Within BEEF-vdW, powellite (calcium molybdenum oxide) is found to have an energy of formation of -2.6 eV/atom. In experiments on it, the formation enthalpy is -1541.4 kJ/mol (single crystal, 298 K). orthopyroxene manganese metagermanate was studied in PBE+U, where its lattice constant a equals 5.571 Å, its lattice constant b equals 19.595 Å and its lattice constant c equals 9.443 Å. Measurements on it find a = 5.477, b = 19.267, c = 9.248 Å (diffraction, on the paper's own axes).